Simulation summary

When orthorhombic SrIn₂O₄ (strontium indate) in Pnma, No. 62 is calculated with r2SCANh, the magnetic moment is 0.00 μB per atom.
We ran DFT (r2SCAN) on tetragonal SrGe₂ (strontium digermanide) in I4₁/amd, No. 141 and found that its mean atomic volume is 25.4 Å^3/atom. When SrGe2 (P-3m1) is measured, the volume is 25.11 Å³/atom (diffraction).
We ran DFT (r2SCAN) on orthorhombic CaGaP in Cmcm, No. 63 and found that its ρ is 3.54 g/cm3, its ΔE vs. competing phases is 3 meV atom⁻¹, its crystal binding energy relative to isolated atoms is 3.72 eV/atom and its density of states at the Fermi level is 0.04 per eV per atom.
We ran DFT (r2SCAN) on orthorhombic Os₂Ge₃(021) in Pbcn, No. 60 and found that its workfunction is 4.63 eV.
We ran strained cells' levels (r2SCAN, without spin-orbit coupling) on tetragonal Cu₂S (copper(I) sulfide) in P4₃2₁2, No. 96 and found that its deformation potential Ξ of the conduction band is 5.9 eV.
We ran r2SCAN+rVV10 on monoclinic Zn₂Sn₂SbAs₃ in C2, No. 5 and found that its E_f is -0.19 eV/atom.
When ScAsTe in Pnma is calculated with r2SCAN+D4, the incompressibility is 76 GPa.
We ran r2SCAN+rVV10 on tetragonal Th₂Cu₂Sn in P4/mbm, No. 127 and found that its mean atomic volume is 22.4 Å^3/atom.
We ran DFT (r2SCAN) on cubic Ca₆HfS₈ in Fm3̄m, No. 225 and found that its magnetic moment is 0.00 μB per atom.
When hexagonal MgTi₃ in P6₃/mmc, No. 194 is calculated with DFT-PBEsol, the incompressibility is 92 GPa.
When orthorhombic CuGeAsTe in Pmn2₁, No. 31 is calculated with DFT (r2SCAN), the ρ is 5.78 g/cm3, the ΔE vs. competing phases is 16 meV atom⁻¹, the crystal binding energy relative to isolated atoms is 3.31 eV/atom and the density of states at the Fermi level is 0.14 per eV per atom.
We ran DFT (r2SCAN) on Ta3S2 in Aem2 and found that its visible light transmittance of a film 200 nm thick is 0.00 %, its localized surface plasmon resonance quality factor −ε_1/ε_2 at 555 nm is 0.00, its optical reflectivity at a wavelength of 555 nm is 50 % and its reflectance contrast between polarisations at 555 nm is 5 points.
We ran DFT (r2SCAN) on cubic ScPt₂ in Fd3̄m, No. 227 and found that its elastic shear modulus is 85 GPa and its modulus of elasticity in tension is 224 GPa.
When monoclinic Sr₃Ge₂P₄ in P2₁/c, No. 14 is calculated with hybrid DFT (HSE06), the calculated direct band gap is 1.55 eV.
We ran r2SCAN+rVV10 on cubic ordered In₀.₇₅Ga₀.₂₅Bi(111) in P4̄3m, No. 215 and found that its surface energy is 0.43 J m⁻².
We ran hybrid DFT (HSE06) on orthorhombic Zn₂GaO₂N in Cmc2₁, No. 36 and found that its calculated direct band gap is 2.64 eV.
When wurtzite zinc sulfide is calculated with hybrid DFT (HSE06), the calculated direct band gap is 3.50 eV. In experiments on it, the band gap is 3.91 eV (2H, 2 K, gap at Gamma).
We ran r2SCAN+rVV10 on tetragonal AgZn₂InTe₄ in I4̄2m, No. 121 and found that its ε_s is 11.2.
When BaMg2Sb2 in P-3m1 is calculated with r2SCAN+rVV10, the incompressibility is 41 GPa.
When orthorhombic Zr₃CBi in Cmcm, No. 63 is calculated with DFT (r2SCAN), the r2SCAN superconducting coherence length in the clean limit is 1340 nm, the London magnetic penetration depth of the defect-free crystal from r2SCAN is 74 nm, the λ⟨ω²⟩ (r2SCAN) is 268 meV² and the logarithmic average phonon frequency ω_log is 16.5 meV.
When monoclinic Fe₈Co₂Ge in C2/m, No. 12 is calculated with DFT (r2SCAN), the largest local moment is 2.86 μ_B, the saturation magnetic polarisation J_s is 2.24 T, the unsigned degree of spin polarisation at E_F is 34 % and the lowest energy among non-FM spin configurations, referenced to FM is 62 meV per magnetic atom.
We ran DFT (r2SCAN) on hexagonal Ti₅Ga₃O(112̄2) in P6₃/mcm, No. 193 and found that its surface energy is 1.81 J m⁻².
We ran DFT (r2SCAN) on tetragonal CuAl₃Sb₂Te₂ in P4̄m2, No. 115 and found that its ρ is 4.70 g/cm3, its ΔE vs. competing phases is 18 meV atom⁻¹ and its crystal binding energy relative to isolated atoms is 3.37 eV/atom.
When BeTe in F-43m is calculated with r2SCANh, the calculated direct band gap is 4.57 eV and the ρ is 5.03 g/cm3. In experiments on it, the smallest direct gap is 4.1 eV (298 K) and the density is 5.09 g/cm³ (zincblende, calculated (X-ray) density).
When AlTe in P-6m2 is calculated with DD-r2SCANH with spin-orbit coupling, the calculated VBM–CBM gap is 2.01 eV.
We ran derived from AMSET without the carriers' screening of phonons (r2SCAN's bands fitted to HSE06's, with spin-orbit coupling), and from the phonons' Boltzmann equation (r2SCAN) on cubic In₂Ge₂O₇ (indium germanate) in Fd3̄m, No. 227 and found that its dimensionless figure of merit at 900 K, optimised over electron concentration, with the phonon thermal conductivity scaled from 300 K is 0.138.
When rhombohedral nickel carbide(101̄4) (no spin) is calculated with DFT (r2SCAN), the surface energy is 2.18 J m⁻².
We ran DFT (r2SCAN) on tetragonal Ga₂SiS in I4̄2d, No. 122 (temperature: 600, carriers: holes, doping: 19) and found that its hole mobility μ_h at 600 K along the second-highest-mobility axis (AMSET) is 22 cm² V⁻¹ s⁻¹, its POP share of the total hole scattering rate at 600 K (pure crystal) is 87 %, its Fröhlich scattering rate for holes in the pristine material at 600 K is 87.8 per ps, its μ_p from AMSET at 600 K and 10¹⁹ holes/cm³ is 17 cm² V⁻¹ s⁻¹, its electrical conductivity σ computed with AMSET for 10¹⁹ cm⁻³ hole doping at 600 K is 28 S/cm and its peak thermoelectric power factor (PF) for holes along the most favorable axis calculated with AMSET at 600 K is 55.2 μW/(cm K²).
We ran r2SCAN+rVV10 on a (100) slab of tetragonal TbS₂ (terbium disulfide) in P4/nmm, No. 129 (remark: perhaps lowered by a distortion) and found that its surface energy is 0.83 J m⁻².
When Cs3AuSn4 in Pmmn is calculated with DFT (r2SCAN), the mean atomic volume is 43.9 Å^3/atom.
We ran DFT (r2SCAN) on La9Co2Pb3 in P-3m1 and found that its elastic shear modulus is 21 GPa and its modulus of elasticity in tension is 53 GPa.
When CoNi in R-3m is calculated with r2SCAN, at 300 K with vibrations, the phonon-corrected volume V at room temperature from the r2SCAN meta-GGA is 10.73 Å^3/atom.